Task: estimate the DFT-PBEsol result for Co₃NiSi₄ [R3, rhombohedral].
Answer: formation enthalpy -0.7 eV/atom

Experimentally, ZnTe (F-43m) has a formation enthalpy of -119 kJ/mol, or -0.618 eV per atom (at 298 K).
Q: What does AM05 give for zinc telluride [P6₃mc, hexagonal] (initially P63mc, polymorph 1)?
A: The formation enthalpy is -0.3 eV/atom.

Task: estimate the optB88-vdW result for GeSb₂S₄ [I4̄m2, tetragonal].
Answer: formation enthalpy -0.3 eV/atom

Q: What does PET-OMAD-S (machine-learned potential) give for In2AlBSb4 [Cm]?
A: The formation enthalpy is 0.2 eV/atom.

Task: estimate the DFT (LDA) result for HgPbBi₂ [P4/mmm, tetragonal].
Answer: formation enthalpy 0.1 eV/atom

Task: estimate the MACE-MPA-0 (machine-learned potential) result for Zn3SeTe2 [C222].
Answer: formation enthalpy -0.6 eV/atom

Task: estimate the DFT-PBEsol result for NiCu2AuSn2 [I4mm].
Answer: formation enthalpy -0.1 eV/atom

Q: What does PET-OMat-S (machine-learned potential) give for TaAl₅ [P6₃22, hexagonal]?
A: The formation enthalpy is -0.2 eV/atom.

Q: What does DFT (LDA) give for Li2SrTa2S7 [I4/mmm] (remark: doubtful: it includes the strain energy of another functional's geometry)?
A: The formation enthalpy is -1.2 eV/atom.

Task: estimate the SCAN result for GeBi2Se2Te2 [I-4m2] (remark: doubtful: it includes the strain energy of another functional's geometry).
Answer: formation enthalpy 0.0 eV/atom

Task: estimate the DFT-PBEsol result for SnGeSi₂O₈ [P2/m, monoclinic] (remark: doubtful: it includes the strain energy of another functional's geometry).
Answer: formation enthalpy -2.2 eV/atom

Q: What does SevenNet-l3i5 (machine-learned potential) give for InBTeF4 [F-43m]?
A: The formation enthalpy is -2.0 eV/atom.

Task: estimate the DFT-PBE result for PbTiO₂Te [P4/mmm, tetragonal].
Answer: formation enthalpy -1.3 eV/atom

Task: estimate the MACE-MPA-0 (machine-learned potential) result for Al₂Zr₂O₇ [C2/m, monoclinic].
Answer: formation enthalpy -3.2 eV/atom

In the lab, CuBr (F-43m) shows a formation enthalpy of -104.6 kJ/mol (298 K).
Task: estimate the SevenNet-0 (machine-learned potential) result for copper(I) bromide-V.
Answer: formation enthalpy -0.3 eV/atom

Q: What does DFT-PBEsol give for PbCd2S3 [Cmmm]?
A: The formation enthalpy is -0.3 eV/atom.